DFT results

According to DFT (r2SCAN), MgS (space group P42/mnm) has an atomic volume of 23.5 A^3/atom. In the lab, MgS (Fm-3m) shows a volume of 17.61 Å³/atom (diffraction). At the DFT (r2SCAN) level, TiVMoB6 (space group P6mm) shows an atomic volume of 8.3 A^3/atom. According to DFT (r2SCAN), Re5Al3 (space group P4/mmm) has an atomic volume of 14.2 A^3/atom. At the r²SCAN+rVV10 level, Na3WSb3Te2O18 (space group P321) shows an atomic volume of 12.1 A^3/atom. At the r²SCAN+rVV10 level, Se2TeZr (space group #62) shows an atomic volume of 25.7 A^3/atom. At the DFT (r2SCAN) level, ScZrTa2N4 (space group P-3m1) shows an atomic volume of 11.0 A^3/atom. According to DFT (r2SCAN), K2US4 (potassium uranium sulfide) (space group #139) has an atomic volume of 30.1 A^3/atom. At the DFT (r2SCAN) level, the Mn-Os-Al compound MnOsAl3 (space group #123) shows an atomic volume of 13.8 A^3/atom. At the rev-vdW-DF2 level, CsTa3Te3 (cesium tantalum telluride) (space group #176) shows an atomic volume of 30.4 A^3/atom. At the DFT (r2SCAN) level, ZnMnS2 (zinc manganese sulfide) (space group #115) shows an atomic volume of 20.4 A^3/atom. According to vdW-DF-cx, BiBr2Re4S8 (space group #2) has an atomic volume of 21.9 A^3/atom. At the r²SCAN+U level, CrFe4Na2O16V5 (space group #20) shows an atomic volume of 10.7 A^3/atom. At the rev-vdW-DF2 level, SrAgAs (space group P63/mmc) shows an atomic volume of 24.7 A^3/atom. When SrAgAs (P63/mmc) is measured, the volume is 24.55 Å³/atom (diffraction). At the DFT (r2SCAN) level, As2Se3 (space group Cmcm) shows an atomic volume of 28.9 A^3/atom. In experiments on As2Se3 (P21/c), the volume is 25.62 Å³/atom (diffraction). At the DFT (PBEsol) level, YbNiC2 (ytterbium nickel carbide) (space group #38) shows an atomic volume of 11.6 A^3/atom. According to DFT (r2SCAN), Be2Po3Zn (space group #43) has an atomic volume of 27.2 A^3/atom.